Calculated properties

Q: What does PET-OMAD-S+D3(BJ) (machine-learned potential) give for CdSiN2 [I-42d, No. 122] (under an applied pressure of 6 GPa) (remark: without LO-TO splitting)?
A: The highest-frequency Γ mode without LO–TO splitting is 932 1/cm.

Task: estimate the optPBE-vdW result for Sn3GeS2Se6 [P3m1] (+2.4% uniaxial strain along [1-100]) (remark: without LO-TO splitting).
Answer: highest-frequency Γ mode without LO–TO splitting 300 1/cm

Q: What does r²SCAN give for GaAl3N4 [C2/m, No. 12] (under an applied pressure of 12 GPa) (remark: without LO-TO splitting)?
A: The highest-frequency Γ mode without LO–TO splitting is 791 1/cm.

Q: What does PET-OMat-S (machine-learned potential) give for Li2CdSiSe3Te [Cm, No. 8] (remark: without LO-TO splitting)?
A: The highest-frequency Γ mode without LO–TO splitting is 410 1/cm.

Task: estimate the GGA-PBEsol result for Ba2Cd3AuGe4 [C222, No. 21] (remark: without LO-TO splitting).
Answer: highest-frequency Γ mode without LO–TO splitting 213 1/cm

Task: estimate the MACE-MPA-0 (machine-learned potential) result for AgCuHgSnS4 [I-4, No. 82] (+1.5% biaxial strain in (100), no Poisson relaxation) (remark: without LO-TO splitting).
Answer: highest-frequency Γ mode without LO–TO splitting 291 1/cm

Task: estimate the MACE-MPA-0 (machine-learned potential) result for Zr4CuSnC2 [P-6m2, No. 187] (remark: without LO-TO splitting).
Answer: highest-frequency Γ mode without LO–TO splitting 455 1/cm

Task: estimate the r²SCAN result for B2 MnPd [Pm-3m] (+5.4% shear strain between [110] and [001]) (remark: not the ground state; without LO-TO splitting).
Answer: highest-frequency Γ mode without LO–TO splitting 228 1/cm

Q: What does r²SCAN give for Mg2NiAg [Fm-3m, No. 225] (remark: without LO-TO splitting)?
A: The highest-frequency Γ mode without LO–TO splitting is 284 1/cm.

Task: estimate the GGA-PBEsol result for BaAl2Sn2 [I4/mmm] (remark: without LO-TO splitting).
Answer: highest-frequency Γ mode without LO–TO splitting 245 1/cm

Q: What does r²SCAN give for CsNa2Bi [Pmmn, No. 59] ([010] axis strained by -1.5%, remaining dimensions unchanged) (remark: without LO-TO splitting)?
A: The highest-frequency Γ mode without LO–TO splitting is 186 1/cm.

Task: estimate the GGA-PBEsol result for Zr2PdPt3Al2 [P3m1, No. 156] (remark: without LO-TO splitting).
Answer: highest-frequency Γ mode without LO–TO splitting 335 1/cm

Q: What does r²SCAN give for ZrNi2P2 [I4/mmm] (+0.5% biaxial strain in the (100) plane) (remark: without LO-TO splitting)?
A: The highest-frequency Γ mode without LO–TO splitting is 430 1/cm.

Task: estimate the GGA-PBEsol result for rock-salt barium monotelluride (under an applied pressure of 2 GPa) (remark: without LO-TO splitting).
Answer: highest-frequency Γ mode without LO–TO splitting 107 1/cm

Q: What does PET-MAD-S 1.6 (machine-learned potential) give for Pb3MgSe2Te2 [R3m] (remark: without LO-TO splitting)?
A: The highest-frequency Γ mode without LO–TO splitting is 220 1/cm.

Task: estimate the GGA-PBEsol result for Ag2P2O7 [C2/m, No. 12] (+2.25% shear, axes [001] and [010]) (remark: without LO-TO splitting).
Answer: highest-frequency Γ mode without LO–TO splitting 1087 1/cm

Q: What does rVV10 give for TiSn2S3Se3 [P3m1, No. 156] (remark: without LO-TO splitting)?
A: The highest-frequency Γ mode without LO–TO splitting is 314 1/cm.

Task: estimate the GGA-PBEsol result for IrPdGe [P-62m, No. 189] (remark: without LO-TO splitting).
Answer: highest-frequency Γ mode without LO–TO splitting 271 1/cm

Q: What does PET-OMAD-S+D3(BJ) (machine-learned potential) give for HgF2 (mercury difluoride) [Pnma, No. 62] (under uniaxial strain of +1% in the [100] direction) (remark: without LO-TO splitting)?
A: The highest-frequency Γ mode without LO–TO splitting is 376 1/cm.

Task: estimate the rev-vdW-DF2 result for rock-salt cadmium monoxide (-2.25% biaxial strain in (110), no Poisson relaxation) (remark: without LO-TO splitting).
Answer: highest-frequency Γ mode without LO–TO splitting 316 1/cm
When unstrained CdO (rocksalt, Fm-3m) is measured, the highest zone-centre phonon is 262 cm⁻¹ (infrared measurements).

Q: What does r²SCAN give for Mg2LaHgP3 [P63/mmc, No. 194] (remark: without LO-TO splitting)?
A: The highest-frequency Γ mode without LO–TO splitting is 375 1/cm.

Q: What does PET-OMAD-S (machine-learned potential) give for Mg3CdS4 [P-4m2, No. 115] (remark: without LO-TO splitting)?
A: The highest-frequency Γ mode without LO–TO splitting is 385 1/cm.

Task: estimate the GGA-PBEsol result for Ni2Ge (dinickel germanide) [P63/mmc, No. 194] (+2% biaxial strain parallel to (0001)) (remark: without LO-TO splitting).
Answer: highest-frequency Γ mode without LO–TO splitting 276 1/cm

Task: estimate the r²SCAN result for HfMo5 [P4/mmm, No. 123] (remark: without LO-TO splitting).
Answer: highest-frequency Γ mode without LO–TO splitting 273 1/cm